Within hybrid DFT (HSE06), AgAu₂CsSe₂ (C2/m, #12) (C2/m-type order, 33% pairs of dissimilar atoms) is found to have an energy of formation of -0.57 eV/atom.
Within r2SCAN+D3(BJ)+SOC, Au₄Hf (I4/mmm, #139) is found to have an energy of formation of -0.38 eV/atom.
Within MACE-MPA-0 (machine-learned potential), Co₂Fe₂MnPd (P4mm, #99) is found to have an energy of formation of -0.04 eV/atom.
Hf3Ta4N7 (C2/m) was studied in r2SCAN+SOC, where its energy of formation equals -1.40 eV/atom.
Within rVV10, STaTe₃Zr (P3m1, #156) is found to have an energy of formation of -0.69 eV/atom.
Within DFT (r2SCAN), Al₂In₃P₅ (P4/mmm, #123) is found to have an energy of formation of 0.03 eV/atom.
Within DFT (PBEsol), GeIn₂SnTe₄ (P2/m, #10) is found to have an energy of formation of -0.22 eV/atom.
Within SevenNet-l3i5 (machine-learned potential), AgCuSnTe₃ (P2₁/m, #11) is found to have an energy of formation of -0.09 eV/atom.
Ta4Os (I4/m) was studied in PET-OMat-S (machine-learned potential), where its energy of formation equals -0.24 eV/atom.
Within DFT (PBEsol), CoCu₂Ni₂ (I4mm, #107) is found to have an energy of formation of 0.06 eV/atom.
Within SevenNet-l3i5 (machine-learned potential), O₈PbRb₂Se₂ (R3̄m, #166) is found to have an energy of formation of -1.20 eV/atom.
Within DFT (LDA), AlGa₃In₂Zn₂ (Immm, #71) is found to have an energy of formation of 0.12 eV/atom.
Within DFT (r2SCAN), CoAl2Ge2 (C2/m) is found to have an energy of formation of -0.09 eV/atom.
Cu₁₄MnSn (P4/mmm, #123) was studied in DFT (PBEsol), where its energy of formation equals 0.05 eV/atom.
Within DFT (PBEsol), AlGaN₂Ti₆ (Amm2, #38) is found to have an energy of formation of -1.14 eV/atom.
Within hybrid DFT (HSE06), CeRu₂Sb₂ (I4/mmm, #139) (remark: doubtful: it includes the strain energy of another functional's geometry) is found to have an energy of formation of -0.84 eV/atom.
As₃WY (P2₁/m, #11) was studied in DFT (LDA) (remark: doubtful: it includes the strain energy of another functional's geometry), where its energy of formation equals -0.10 eV/atom.
Mn₂P₂Ta (I4/mmm, #139) was studied in hybrid DFT (HSE06) (remark: doubtful: it includes the strain energy of another functional's geometry), where its energy of formation equals 0.18 eV/atom.
Bi3O4At (P4/mmm) was studied in DFT (PBEsol), where its energy of formation equals -1.22 eV/atom.
PtS₄Se₂Sn₂ (C2/m, #12) was studied in r2SCAN+D3(BJ), where its energy of formation equals -0.56 eV/atom.
NbNi (P4/mmm, #123) was studied in DFT (r2SCAN), where its energy of formation equals -0.13 eV/atom. Experiment gives Nb6.5Ni6.5 (alloy, R-3m) a formation enthalpy of -293.8 kJ/mol (calorimetry).
Within PET-OMat-S (machine-learned potential), Ag₈Fe (I4/mmm, #139) is found to have an energy of formation of 0.14 eV/atom.
Al₂AsGa₆P₂Sb₅ (Cm, #8) was studied in PET-OMAD-S (machine-learned potential), where its energy of formation equals -0.18 eV/atom.
Within DFT (PBEsol), FrK2Ag3Sb2 (R-3m) is found to have an energy of formation of -0.32 eV/atom.